Simulation summary

C₆H₈Cl₆Cu₂N₄ (P1̄, no. 2) (-1.6% biaxial strain parallel to (001)) was studied in DFT-LDA (remark: not the ground state), where its theoretical energy gap equals 0.0 eV.

C₄H₁₀N₂O₂ (Pnma, no. 62) (+1.6% (100) biaxial strain, out-of-plane dimension fixed) was studied in rVV10, where its theoretical energy gap equals 4.1 eV.

Within DFT-LDA, Ca4Cu3Zn (Pmm2) is found to have a theoretical energy gap of 0.0 eV.

Within HSE06 hybrid DFT, Al₂CoCu₂Nb (Pmma, no. 51) (uniaxial strain ε = -1% along [010]) is found to have a theoretical energy gap of 0.0 eV.

MoBaH₆ (R3̄m, no. 166) was studied in HSE06 hybrid DFT, where its theoretical energy gap equals 0.0 eV.

As measured, NbO2 (I41/a) has a band gap of 0.88 eV. NbO2 (Fmm2) was studied in HSE06+D3(BJ), where its theoretical energy gap equals 0.0 eV.

Experiment gives Te (P3121) a band gap of 0.33 eV. Within HSE06+D3(BJ), Te (P212121) is found to have a theoretical energy gap of 0.0 eV.

Hg₃Cd₅S₈ (P3m1, no. 156) (38% unlike-species pairs, P3m1 ordering) was studied in TPSSh, where its theoretical energy gap equals 1.1 eV.

NiPtFe₅Mn (Amm2, no. 38) was studied in WC, where its theoretical energy gap equals 0.0 eV.

Within mTASK, C4H10Se (P21) (at 4 GPa) is found to have a theoretical energy gap of 5.2 eV.

Ti5Cd3 (Cmmm) was studied in rMS-RPBEl, where its theoretical energy gap equals 0.0 eV.

Within HSE06 hybrid DFT, B₄AlP₃Sb₂ (Imm2, no. 44) is found to have a theoretical energy gap of 0.0 eV.

Within GW (G0W0@r²SCAN), Zn₂Cd₂Se₃Te (C2, no. 5) (-0.5% biaxial strain parallel to (001)) is found to have a theoretical energy gap of 1.8 eV.

In experiments on unstrained TiZnO3 (R-3), the band gap is 3.1 eV. TiZnO₃ (Pnma, no. 62) (lattice fixed to that of CdTiO₃) was studied in evGW@r²SCAN, where its theoretical energy gap equals 4.5 eV.

Within HSE12, Ge₂Bi₂Se₅ (Cm, no. 8) is found to have a theoretical energy gap of 0.8 eV.

Within r²SCAN+D3(BJ), Ag2SnCl6 (R-3) (-1% biaxial strain in the (0001) plane) is found to have a theoretical energy gap of 2.2 eV.